Computed values

compound & space group & case & functional & theoretical smallest direct gap [eV] & lab value \\
\hline
Mg2HgZn2Se5 & I-4m2 & (100) surface, 6.2 Å film & r2SCAN & 1.770 & - \\
orthorhombic Cd2HgS2Se & Imm2 & (010) facet, 8.4 Å thick layer & r2SCAN & 1.375 & - \\
α-sodium monouranate & - & - & HISS+SOC & 4.648 & - \\
trigonal zirconium tungstate & P-3m1 & - & HSE12s+SOC & 5.047 & ZrW2O8 (P213): band gap = 4.0 eV \\
rhombohedral BaThSb2 & R-3m & - & r2SCAN & 0.729 & - \\
rhombohedral KBiSSe & R3m & (11-20) facet, 4.2 Å thick layer & HSE06 & 3.000 & - \\
ScIn2GaN4 & C2/m & (010) surface, 6.4 Å film & HSE06 & 1.103 & - \\
Hf2ZrSiC4 & P3m1 & (11-20) surface, 8.7 Å film & HSE12s & 1.485 & - \\
monoclinic ScCuSSe & C2/m & (100) facet, 18.6 Å thick layer & vdW-DF3-opt1 & 0.789 & - \\
tetragonal ordered Ga0.2Al0.8N & I4/m & (110) facet, 4.6 Å thick layer & HSE06 & 3.002 & - \\
orthorhombic Rb2TeSe2 & Cmc21 & (110) facet, 19.0 Å thick layer & N12-SX & 1.839 & - \\
monoclinic MgAl2GeO6 & C2/c & (001) facet, 10.0 Å thick layer & HSE06 & 4.447 & - \\